Compound & Space group & System & experimental value & Method & Remark & Result \\
\hline
BaLaTi$_2$O$_6$ & P4/mmm & - & - & GGA-PBEsol & - & V/N 12 Å³ per atom \\
BaOsRhP2 & I-4m2 & - & - & GGA-PBEsol & - & V/N 19 Å³ per atom \\
Na$_2$SO$_3$ & P-3 & neutral Na-on-S antisite, cell size N$_{atoms}$ = 36 & - & HLE16 & - & total spin magnetic moment of the cell 3 μB; largest local spin magnetic moment μ$_{spin}$ 0.931 μB \\
Sn$_2$Te$_5$ & C2/m & - & - & GGA-PBEsol & - & E$_f$ -0.1 eV/atom \\
MgTi2Rh3 & P4/mmm & neutral Ti vacancy, 24-atom cell, from the pure elements & - & GGA-PBEsol & - & E$_{form}$ 2.5 eV \\
Y2Se3 & C2/m & neutral Y vacancy (site 3 of 3), 30-atom cell & - & GGA-PBEsol & - & total spin magnetic moment of the cell 1 μB; largest local spin magnetic moment μ$_{spin}$ 0.388 μB \\
KAgF6 & R-3m & (11-20) surface, 11.5 Å film & - & SevenNet-l3i5+D3(BJ) (machine-learned potential) & - & surface energy per unit area 0.2 J m⁻² \\
NaCl-type SnTe & - & - & volume = 31.55 Å³/atom (diffraction) & rMS-RPBEl & - & V/N 32 Å³ per atom \\
MgPb$_2$SnSe$_4$ (010) & C2/m & thickness t = 10.4 Å & - & r2SCAN meta-GGA & - & computed smallest direct gap 0.613 eV \\
Ti3C2Si & P63/mmc & Hf substituting for Ti (3-fold site), 1 in 24 & - & r2SCAN+SOC & - & D(E) averaged from about 0.4 eV below to about 0.4 eV above E$_F$ 0.299 states/eV per atom \\
K2PbSeTe & P21/m & neutral Te-on-Se antisite, 40-atom cell & - & HSE06 hybrid DFT & - & computed widest gap in the density of states around E$_F$ 1.627 eV; computed energy gap between occupied and unoccupied states 1.627 eV \\
ordered AlAs$_{0.4}$Sb$_{0.6}$ & Cm & Sn on the Sb site (site 2 of 2), substituted fraction x = 1/9 & - & r2SCAN meta-GGA & doubtful & total spin magnetic moment of the cell 0.105 μB; largest local spin magnetic moment μ$_{spin}$ 0.012 μB \\
TaCrAlC & P-6m2 & - & - & PET-OMat-S (machine-learned potential) & - & V/N 13 Å³ per atom \\
InAl$_3$P$_2$As$_2$ & P3m1 & Se on the P site (next to 1 Al and 3 In), substituted fraction x = 1/18 & - & HSE06 hybrid DFT & - & computed widest gap in the density of states around E$_F$ 2.094 eV; largest local spin magnetic moment μ$_{spin}$ 0.044 μB \\
Na$_2$AgCl$_3$ & I4/mmm & - & - & RS-DDH & - & computed widest gap in the density of states around E$_F$ 4.518 eV; computed energy gap between occupied and unoccupied states 4.518 eV \\
FrPbBi (100) & Imm2 & thickness t = 10.3 Å & - & HSE06 hybrid DFT & - & surface energy per unit area 0.1 J m⁻² \\
AuSn$_4$Sb (001) & C2/c & thickness t = 8.8 Å & - & GGA-PBEsol & - & D(E) averaged from about 0.2 eV below to about 0.2 eV above E$_F$ 0.522 states/eV per atom \\
Sc$_3$CoAl$_3$Sn$_2$ & P-62m & - & - & GGA-PBEsol & - & lowest optical phonon frequency at Γ (imaginary shown as negative) 122.5 1/cm \\
In$_4$Ga$_3$AlN$_8$ & Cmm2 & Pb on the In site (site 3 of 3), substituted fraction x = 1/8 & - & DFT-LDA & - & computed widest gap in the density of states around E$_F$ 0.413 eV; computed energy gap between occupied and unoccupied states 0.000 eV \\
ordered Ta$_{0.5}$Nb$_{0.5}$B & P4/mmm & - & - & HSE06 hybrid DFT & - & computed band gap 0.0 eV \\
Cu$_3$SbSe$_4$ & I-42m & - & - & DFT-LDA & - & D(E) averaged from about 0.4 eV below to about 0.4 eV above E$_F$ 0.404 states/eV per atom \\
Ir$_4$Rh$_5$ (110) & I4/mmm & thickness t = 11.4 Å & - & r2SCAN meta-GGA & - & E$_{vac}$ − E$_F$ 5.5 eV \\
TaPt$_4$ & C2/m & neutral Ta monovacancy, cell size N$_{atoms}$ = 30 & - & r2SCAN meta-GGA & - & D(E) averaged from about 0.4 eV below to about 0.4 eV above E$_F$ 0.948 states/eV per atom \\
Mg$_2$Cd$_4$SSe$_5$ & Pm & Te on the Se site (site 1 of 5), substituted fraction x = 1/10 & - & PET-OMat-S (machine-learned potential) & - & energy of substitution 0.6 eV \\
La3AgSnS7 & #173 & selenium atom occupying a sulfur lattice site (site 2 of 3), 1 of 14 replaced & - & GW (G0W0 from r2SCAN) & - & computed widest gap in the density of states around E$_F$ 3.449 eV; computed energy gap between occupied and unoccupied states 3.449 eV \\
MgTiNi$_2$Sb$_2$ & I-42d & Cu on the Ni site, substituted fraction x = 1/8 & undoped MgTiNi2Sb2 (alloy, F-43m): band gap = 0.22 eV (thermal activation of electrical conductivity) & HSE06 hybrid DFT & - & computed widest gap in the density of states around E$_F$ 0.367 eV; computed energy gap between occupied and unoccupied states 0.000 eV \\
NaBa$_4$B$_3$N$_6$ & Im-3m & neutral N interstitial, cell size N$_{atoms}$ = 28 & - & GW (G0W0 from r2SCAN) & doubtful & computed widest gap in the density of states around E$_F$ 2.356 eV \\
MgCu$_2$SnSe$_4$ & P-42m & S on the Se site, substituted fraction x = 1/16 & - & optPBE-vdW & doubtful: the average over energy may be far from the value at the Fermi level itself, and can even change the other way & D(E) averaged from about 0.4 eV below to about 0.4 eV above E$_F$ 0.231 states/eV per atom \\
Cd$_6$S$_5$Se & P2/m & neutral interstitial H, 48-atom host supercell, chemical potentials taken from the elemental phases & - & HSE06 hybrid DFT & doubtful: it includes the strain energy of another functional's geometry & E$_{form}$ 0.9 eV \\
La4GaSb & C2/c & (100) surface, 4.1 Å film & - & r2SCAN+SOC & - & surface energy per unit area 1.0 J m⁻² \\
TaVSn2Se8 & P-1 & - & - & HSE06+D3(BJ) & doubtful: the cell and its end members may not have kept one structure & enthalpy of mixing ΔH$_{mix}$ from the C2/m end members TaSnSe$_4$ and VSnSe$_4$ -39.51 meV/atom \\
BaWN3 & C2/m & - & - & HSE06 hybrid DFT & - & computed band gap 2.1 eV \\